DFT results

When a 2D sheet of Ge$_{2}$NBr is calculated with r²SCAN, the calculated smallest direct gap is 1.309 eV.

When cubic CdS [F$\bar{4}$3m] is calculated with B3LYP, the calculated smallest direct gap is 2.380 eV. Measurements on it find a band gap of 2.42 eV (sphalerite, 298 K).

When the indium gallium zinc oxide InGaZnO$_{4}$ [R3m] is calculated with optB88-vdW, the calculated smallest direct gap is 1.231 eV. When InGaZnO4 (R-3m) is measured, the band gap is 3.27 eV (powder, optical gap).

We ran HSE06@PBE on the potassium lanthanum tin oxide KLaSn$_{2}$O$_{6}$ [Amm2] (+2% biaxial strain in the (010) plane) and found that its calculated smallest direct gap is 2.814 eV.